{"compound": "RbPb2Br5", "space_group": "I4/mcm, no. 140", "method": "r2SCAN", "atomic volume [Å^3/atom]": 33.4, "experimental value": "volume 32.05 Å³/atom (diffraction)"}
{"compound": "pyrite-type rhodium diselenide", "space_group": "Pa-3, no. 205", "method": "rVV10", "atomic volume [Å^3/atom]": 19.6, "experimental value": "volume 17.84 Å³/atom (diffraction)"}
{"compound": "Hg3Se2Br2", "space_group": "C2/m", "method": "LAK", "atomic volume [Å^3/atom]": 31.9, "experimental value": "volume 28.79 Å³/atom (diffraction)"}
{"compound": "body-centered cubic lithium metal", "method": "vdW-DF2", "atomic volume [Å^3/atom]": 19.5, "experimental value": "volume 21.61 Å³/atom (293 K, diffraction)"}
{"compound": "B2 NiGa", "space_group": "Pm-3m, no. 221", "method": "optB88-vdW", "atomic volume [Å^3/atom]": 12.4, "experimental value": "volume 12.02 Å³/atom (diffraction)"}
{"compound": "tetragonal ADA (ammonium dihydrogen arsenate)", "method": "LAK", "atomic volume [Å^3/atom]": 9.2, "experimental value": "volume 9.53 Å³/atom (diffraction)"}
{"compound": "half-Heusler HoNiSb", "method": "LAK", "atomic volume [Å^3/atom]": 21.6, "experimental value": "volume 20.74 Å³/atom (diffraction)"}
{"compound": "Na7Co2O6", "space_group": "C2/c, no. 15", "method": "rVV10", "atomic volume [Å^3/atom]": 14.3, "experimental value": "volume 14.47 Å³/atom (diffraction)"}
{"compound": "Laves phase CsBi2", "space_group": "Fd-3m, no. 227", "method": "PBE0", "atomic volume [Å^3/atom]": 38.8}
{"compound": "Tl2CeP2S7", "space_group": "P21/c, no. 14", "method": "r²SCAN+rVV10", "atomic volume [Å^3/atom]": 25.1, "experimental value": "volume 25.06 Å³/atom (175 K, diffraction)"}
{"compound": "rubidium carbonate (Rb2CO3)", "space_group": "P21/c, no. 14", "method": "rev-vdW-DF2", "atomic volume [Å^3/atom]": 17.7, "experimental value": "volume 17.98 Å³/atom (diffraction)"}
{"compound": "ferroselite (iron diselenide)", "method": "vdW-DF2", "atomic volume [Å^3/atom]": 18.8, "experimental value": "volume 16.48 Å³/atom (50 K, diffraction)"}
{"compound": "Nb5Ga3", "space_group": "I4/mcm, no. 140", "method": "LDA", "atomic volume [Å^3/atom]": 16.1, "experimental value": "volume 16.78 Å³/atom (diffraction)"}
{"compound": "AlB2-type erbium disilicide", "method": "HSE06+D3", "atomic volume [Å^3/atom]": 17.5}
{"compound": "strontium peroxide (SrO2)", "space_group": "I4/mmm, no. 139", "method": "vdW-DF2", "atomic volume [Å^3/atom]": 15.1, "experimental value": "volume 13.76 Å³/atom (diffraction)"}
{"compound": "B2 TmAu", "method": "vdW-DF2", "atomic volume [Å^3/atom]": 24.2, "experimental value": "volume 21.73 Å³/atom (diffraction)"}